crystal & symmetry & system & method & result & experiment \\
\hline
Li3Ga2 & R-3m & - & GGA-PBEsol & cell volume per atom 15.0 Å³ per atom & volume 15.30 Å³/atom (diffraction) \\
SnP2S6 & R3 & nanosheet, 2 layers & PBE+D3(BJ) & calculated band gap 1.26 eV & bulk SnP2S6 (layered rhombohedral R3): band gap 2.3 eV (single crystal, UV-Vis-NIR transmission) \\